DFT results

With DFT-r2SCAN, we obtain for NdRu2P2 in I4/mmm an incompressibility of 95 GPa. Calculations on Tb3Mg11Ru2 in P4/mmm with DFT-r2SCAN yield a volume per atom of 22.6 Å^3/atom. With r2SCAN+U, we obtain for Li2Mn3F12 in P312 a calculated electronic band gap of 1.34 eV. With DFT-r2SCAN, we obtain for GdN in P63/mmc a volume per atom of 15.5 Å^3/atom. In the lab, GdN (Fm-3m) shows a volume of 15.62 Å³/atom (diffraction). Calculations on LiScSn in P63/mmc (non-spin-polarized) with DFT-r2SCAN yield an incompressibility of 62 GPa. Calculations on Na4Mg(SCN)6 in P-31c with DFT-r2SCAN yield a net spin moment of 0.00 μB per atom. Calculations on KBaCaTaO5 in P4/nmm with DFT-PBE yield a net spin moment of 0.00 μB per atom. Calculations on TlAuF6 in R-3m with DFT-HSE06 yield a calculated electronic band gap of 3.33 eV. Calculations on Sc3Co4Al in P4/mmm with DFT-r2SCAN yield a calculated density of 5.70 g/cm³, an energy relative to the most stable decomposition products of 41 meV atom⁻¹, a cohesive energy per atom of 4.64 eV/atom and a DOS at the Fermi level of 0.20 per eV per atom. Calculations on BiCuSCl2 in Cmc21 with DFT-r2SCAN yield a net spin moment of 0.00 μB per atom. Calculations on Li2WO4 in R3 with DFT-PBE yield a calculated density of 3.41 g/cm³, an energy relative to the most stable decomposition products of -39 meV atom⁻¹ and a cohesive energy per atom of 5.71 eV/atom. Calculations on SbCN3 in R-3c with PBE0 yield a volume per atom of 9.5 Å^3/atom. With DFT-PBE, we obtain for Sr3V2O8 in R-3m a net spin moment of 0.00 μB per atom. With DFT-PBE, we obtain for LiH in P42/mnm an incompressibility of 26 GPa. Measurements on LiH (Fm-3m) find a bulk modulus of 32 GPa (polycrystal, 298 K, 7Li isotope, Voigt average of single-crystal constants, ultrasound). With DFT-r2SCAN, we obtain for ordered Mg0.375Cd0.625 in I4/mmm a formation energy of -0.06 eV/atom. With DFT-r2SCAN, we obtain for MgTi2H7 in Immm a volume per atom of 6.9 Å^3/atom.